Calculated properties

crystal, space group, case, lab value, method, remark, result
MnLiCsTe2, #119, -, -, PBEsol+U, not the ground state, me* 0.68 m_0
Mg2TaAlB8, P6/mmm, -, -, hybrid DFT (HSE06), -, ΔHf -0.34 eV per atom
In4PBiSb2, #160, -, -, hybrid DFT (HSE06), -, atomic volume 33.4 Å³/atom
Ga5InP3As3, #156, -, -, DFT (PBEsol), -, compression modulus 72 GPa
Sc2TiO, Cmmm, -, -, r²SCAN+rVV10, -, ΔHf -1.54 eV per atom
Ga2MgTe3Se, #1, -, -, DFT (PBEsol), -, ΔHf -0.51 eV per atom
Pd2SrAs2, #69, -, -, PET-OMAD-S (machine-learned potential), -, compression modulus 85 GPa
LuSr2AsO6, #12, -, -, DFT (PBEsol), doubtful, directionally averaged hole effective mass (harmonic mean) 2.187 m_0
Gd2AsN, P4/mmm, -, -, DFT (r2SCAN), -, calculated Eg 0.00 eV
Heusler SnCuRh2, -, -, -, DFT-LDA, -, ΔHf -0.35 eV per atom
AgBaSeF, #129, +1% [100] uniaxial strain, -, DFT (r2SCAN), -, total energy per atom referenced to zero strain 0.487 meV/atom; axial stress under uniaxial loading (tensile positive) 0.694 GPa
Al2InNi3, #123, -, -, hybrid DFT (HSE06), -, density of states within about 0.2 eV of the Fermi energy 0.269 states/eV per atom
Cu2MgSiTe4, #121, -, -, DFT (r2SCAN), -, directionally averaged hole effective mass (harmonic mean) 0.297 m_0
cesium hexafluorotantalate, #225, -, -, PBEsol+D3(BJ)-ATM, -, Poisson's ratio from the Hill-averaged bulk and shear moduli 0.363
CsMg4P2As, P4/mmm, -, -, DFT (r2SCAN), -, me* 0.36 m_0
Zn5Au, #189, at a pressure of 5 GPa, -, r²SCAN+SOC, -, atomic volume 13.9 Å³/atom
NbGeAs, P4/nmm, -, -, hybrid DFT (HSE06), -, calculated Eg 0.00 eV
W2SrO6, #12, under biaxial strain of -1% in the (001) plane, -, DFT (PBEsol), -, atomic volume 13.7 Å³/atom
Mg3NSb, Pm-3m, at 6 GPa, "Mg3NSb (Pm-3m): smallest direct gap = 1.3 eV (film, 295 K, optical absorption onset)", hybrid DFT (HSE06), -, calculated Eg^dir 1.528 eV
ordered K2Se0.5Te0.5, #123, -, -, evGW@r²SCAN, -, calculated Eg 4.39 eV
Al5InAsSb5, #156, "(11-20) biaxial strain, ε∥ = +3%, ε⊥ = 0", -, DFT-LDA, -, total energy per atom referenced to zero strain 20.43 meV/atom; direction-averaged in-plane stress σip (positive for tension) 3.631 GPa
Zr5HfC3N3, #156, -, -, MACE-MPA-0 (machine-learned potential), -, lowest zone-centre optic mode frequency (negative when imaginary) 68.84 cm-1
Ge2TeS2, #9, -, -, DFT (PBEsol), -, mean interatomic distance between tellurium and its 2 nearest neighbouring atoms 2.617 Å
AuSnSb, Pmn21, on the lattice of NiSnSb, -, r²SCAN+rVV10, -, density of states within about 0.2 eV of the Fermi energy 0.405 states/eV per atom
copper indium oxide, #166, at the lattice parameters of CuTlO2, "unstrained CuInO2 (3-layer polytype, R-3m): highest zone-centre phonon = 678 cm⁻¹ (powder, Raman)", DFT (PBEsol), without LO-TO splitting, highest Γ-point phonon frequency 564 cm-1
Cd4ZnS2Se3, #44, -, -, PET-OMat-S (machine-learned potential), -, "VRH shear modulus G 18.27 GPa; Hill Young's modulus EH 48.84 GPa; Poisson's ratio from the Hill-averaged bulk and shear moduli 0.337; speed of sound (longitudinal, polycrystalline) 3.849 km s⁻¹; polycrystalline shear wave velocity 1.909 km s⁻¹; θD from elastic constants 212.5 K"
CuNiLaSi, #186, -, -, WC, -, density of states within about 0.2 eV of the Fermi energy 0.663 states/eV per atom
Co4La2Sb3As, #38, -, -, WC, -, calculated Eg 0.00 eV
BeCdSe2, C2, -, -, PET-MAD-S 1.6 (machine-learned potential), -, atomic volume 22.4 Å³/atom
AgBa2P, #166, -, -, PET-OMat-S+D3(BJ) (machine-learned potential), -, compression modulus 23 GPa
In3SbSe2, #71, at a pressure of 0.5 GPa, -, DFT-LDA, -, density of states within about 0.2 eV of the Fermi energy 0.286 states/eV per atom
PdV2N, #166, -, -, DFT (PBEsol), -, compression modulus 236 GPa